Simulation summary

GaIn4As5 [#44] by evGW0@r²SCAN → computed bandgap energy 0.5 eV [measured: In0.8Ga0.2As (alloy, zinc blende, F-43m): band gap 0.51 eV (film, 300 K, photoluminescence)]
LiHg2BSe4 [#82], (001)-plane biaxial strain: +1.5% by r²SCAN+D3(BJ)-ATM → computed bandgap energy 1.0 eV
Cs3RbS2 [#115] by WC → computed bandgap energy 1.9 eV
Rh2PdZn3 [#123], (100)-plane biaxial strain: -0.5% by DFT (LDA) → computed bandgap energy 0.0 eV
rock-salt silver(I) chloride [#225] by GW (G0W0@HSE06) → computed bandgap energy 2.9 eV [measured: band gap 3.0 eV]
CaY2Ag2Au [#107] by DFT-HSE06 → computed bandgap energy 0.0 eV
BaCa3Ge8 [#155] by DFT-HSE06 → computed bandgap energy 0.0 eV
TiWMo2Si8 [P4/mmm] by HISS → computed bandgap energy 0.0 eV
Bi2Te3S [P1] by HISS+SOC → computed bandgap energy 0.2 eV
Na2LiAg3C6 [#155] by DFT-HSE06 → computed bandgap energy 3.2 eV
Rb2Li2TeSe [Imma], +1% uniaxial strain along [001] by DD-r²SCANH+SOC → computed bandgap energy 3.8 eV
AlN [R3m], at 7.5 GPa by r²SCAN0 → computed bandgap energy 6.3 eV [measured: AlN (hexagonal) at ambient pressure: band gap 6.2 eV (300 K, direct)]
RbKCaPbO4 [P2/m] by DFT-HSE06 → computed bandgap energy 2.5 eV
Hf3WO8 [#71], in the Ir3WO8 lattice by HSE12 (remark: doubtful) → computed bandgap energy 1.1 eV
Mg2SiO4 [P-3m1], +1.2% uniaxial strain along [11-20] by r²SCANh → computed bandgap energy 6.5 eV [measured: unstrained Mg2SiO4 (forsterite, Pnma): band gap 7.8 eV]
NbAl [#198], in the NbSn lattice by DFT-r2SCAN → computed bandgap energy 0.0 eV
CsRbMg3SiAs4 [#3] by r²SCAN+rVV10 → computed bandgap energy 1.4 eV
Tl2YbCl4 [#139] by DFT-HSE06 → computed bandgap energy 2.0 eV
TaRu3 [P63/mmc] by HISS → computed bandgap energy 0.0 eV
Sc3GaN4 [#59] by DFT (LDA) → computed bandgap energy 0.4 eV
ZnIn2ZrN4 [#82], in the ZnSc2ZrN4 lattice by DFT-PBEsol → computed bandgap energy 1.4 eV
CaWO4 [I41/a] by DFT-HSE06 → computed bandgap energy 5.6 eV
Te3SeO8 [#5], at 8 gigapascals by r²SCAN+D3(BJ)-ATM → computed bandgap energy 3.5 eV
Mg2ZnO3 [#164] by DFT-HSE06 → computed bandgap energy 4.9 eV